Computed values

| Compound | Symmetry | Case | Functional | Remark | Result | experiment |
|---|---|---|---|---|---|---|
| CuAu-ordered GaAlAs2 | P-4m2 | - | r²SCAN | - | average volume per atom 23 Å³ per atom | - |
| orthorhombic magnesium silicon nitride | Pna2₁ | - | GGA-PBE | doubtful: it includes the strain energy of another functional's geometry | formation energy from the elements -1.1 eV atom⁻¹ | - |
| monoclinic HZO (HfZrO₄) | Pc | neutral V(Zr) defect, 24-atom cell, from the pure elements | GGA-PBEsol | - | E_form 16.2 eV | - |
| hexagonal Zr₆NiTe₂ | P-62m | Hf(Zr) defect (14-fold site), 16.7% Hf | GGA-PBE | - | electronic DOS in a window of about ±0.4 eV centered on the Fermi energy 0.667 states/eV per atom | - |
| monoclinic NiCr₂Te₄ | C2/m | - | WC | - | density of states at the Fermi level 0.646 states/eV per atom; spin polarisation of the electronic states near the Fermi level 7.70 %; largest local magnetic moment (spin contribution) 3.218 μB | - |
| alpha-quartz germanium dioxide | P3₂21 | - | MACE-MPA-0 (machine-learned potential) | - | average volume per atom 14 Å³ per atom | volume 13.53 Å³/atom (diffraction) |
| trigonal Ge₂SbAuTe₅ | P3m1 | - | GGA-PBE | - | formation energy from the elements 0.0 eV atom⁻¹ | - |
| orthorhombic NiCuAg | Cmcm | - | GGA-PBEsol | - | formation energy from the elements 0.2 eV atom⁻¹ | - |
| tetragonal KMnAs | P4/nmm | neutral As(Mn) defect, 24-atom cell, from the pure elements | GGA-PBEsol | - | E_form 1.5 eV | - |
| In4AlGa3S3Se5 | Pm | - | PBE+D3(BJ) | - | electron band mass 0.13 m0 | - |
| 3R-CuRhO₂ | - | - | PET-OMAD-S (machine-learned potential) | - | average volume per atom 12 Å³ per atom | volume 11.71 Å³/atom (diffraction) |
| pyrite-type copper disulfide | - | Ni(Cu) defect, 1 in 8 | GGA-PBE | - | length of lattice vector a 5.800 Å; mean dopant–neighbour distance over the 6 closest atoms 2.354 Å; volume change per atom -1.115 % | - |
| orthorhombic TaWMo₂Se₈ | Pmm2 | neutral V(Mo) defect (site 1 of 2), 24-atom cell, from the pure elements | PET-OMat-S (machine-learned potential) | doubtful: it includes the strain energy of another functional's geometry | E_form 4.0 eV | - |
| monoclinic YScSi₂O₇ | C2 | neutral Oᵢ defect, 33-atom cell, from the pure elements | DFT-LDA | doubtful: it includes the strain energy of another functional's geometry | E_form 1.1 eV | - |
| orthorhombic lanthanum cuprate | - | - | LDA+U | - | electronic DOS in a window of about ±0.4 eV centered on the Fermi energy 0.136 states/eV per atom | - |
| 1T-tantalum diselenide | - | free-standing 2D crystal, 2 layers | rev-vdW-DF2 | - | electronic DOS in a window of about ±0.2 eV centered on the Fermi energy 0.535 states/eV per atom | - |